Simulation summary

MgO3Si in Imm2, no. 44, initial space group Cm
functional: GGA-PBE
computed band gap: 4.68 eV
experiment: MgO3Si (enstatite, Pbca): band gap 8.8 eV (300 K, normal-incidence specular reflectance)

H2OSn2 in C2/m, no. 12, (010) in-plane biaxial strain of +1.5%, no out-of-plane cell relaxation
functional: DFT-LDA
energy relative to the unstrained cell: 1.715 meV/atom
mean in-plane stress, positive in tension: 1.139 GPa

Cd3Pb in R-3m, no. 166
functional: GGA-PBE
density: 8.847 g/cm³
mean distance from the Pb site to its 12 nearest neighbours: 3.383 Å

monoclinic O2Zr in P21/c, no. 14, at 7.5 GPa
functional: GGA-PBEsol
density: 6.161 g/cm³
mean distance to the nearest neighbour: 2.056 Å
shortest distance from Zr to another atom: 2.027 Å
experiment: O2Zr (baddeleyite, P21/c) at ambient pressure: density 5.85 g/cm³

CoSi2V in Pmmm, no. 47
functional: optB88-vdW
density of states within about 0.2 eV of the Fermi level: 0.920 states/eV per atom
mean Fermi velocity: 2.222 10⁵ m/s

Cd2SSe in P-4m2, no. 115, (001) biaxial strain, ε = +1.5%
functional: GGA-PBEsol
remark: without LO-TO splitting
top optical phonon: 250 cm⁻¹

HfMoN2 in P-6m2, no. 187
functional: PET-MAD-S 1.6 (machine-learned potential)
bulk modulus: 204 GPa

Ge3SiO8 in C2, +3% uniaxial strain along [100]
functional: GGA-PBEsol
mean electron mass: 0.53 electron masses

AuB3O6 in C2, no. 5
functional: MACE-MPA-0 (machine-learned potential)
volume: 12.3 Å³ per atom

CdMg4S4Te in R3m, no. 160
functional: GGA-PBE
density: 3.012 g/cm³
mean distance to the nearest neighbour: 2.507 Å
lattice constant a: 4.170 Å
lattice constant c: 51.13 Å
mean distance from the Mg site to its 4 nearest neighbours: 2.558 Å

Hf3N4 in I-43d, no. 220
functional: GGA-PBE
energy of formation: -1.66 eV per atom

As2O2WZr in Cm, no. 8, at the lattice parameters of ZrWP2O2
functional: r²SCAN
density of states within about 0.4 eV of the Fermi level: 0.346 states/eV per atom

CoNi3O4 in P2/m, +1.5% uniaxial strain along [100]
functional: GGA-PBEsol
lattice constant a: 5.156 Å
lattice constant b: 2.864 Å
lattice constant c: 5.067 Å
density: 7.028 g/cm³
mean distance to the nearest neighbour: 2.059 Å
shortest distance from O to its first shell of neighbours: 2.057 Å

FeLaO3 in R3m, no. 160
functional: vdW-DF-C09
largest spin moment on one atom: 3.514 μB
experiment: FeLaO3 (Pnma): ordered moment 3.77 μB (powder, for Fe, time-of-flight neutron diffraction)

VSnS4 in P3m1
functional: PBE+D3(BJ)
volume: 19.8 Å³ per atom

La2O7Si2 in Fd-3m, no. 227
functional: MACE-MPA-0+D3(BJ) (machine-learned potential)
lowest optical phonon at the zone centre (negative if imaginary): 53.51 cm⁻¹